Crystal  Space group  Theory  Result  observed
KNa2Tl3I6  C2/m  r2SCAN+rVV10  Na–I nearest-neighbor distance 3.20 Å; K–I nearest-neighbor distance 3.40 Å; Tl–I nearest-neighbor distance 3.40 Å  -
monoclinic C10H10O6  C2/c  HSE06  calculated bandgap energy 3.02 eV  -
LaCuGe  P63/mmc  r2SCAN  main component V_zz of the EFG tensor at La -2.55 ×10²¹ V/m²; EFG asymmetry (La) 0.00; absolute value of the nuclear quadrupole coupling constant of lanthanum 12.7 MHz; frequency of the uppermost La NQR line 2.72 MHz; main component V_zz of the EFG tensor at Cu 9.01 ×10²¹ V/m²; EFG asymmetry (Cu) 0.00  -
C6H5ClN4  P21/c  r2SCAN+rVV10  volume per atom 10.3 Å^3/atom  volume 11.13 Å³/atom (100 K, diffraction)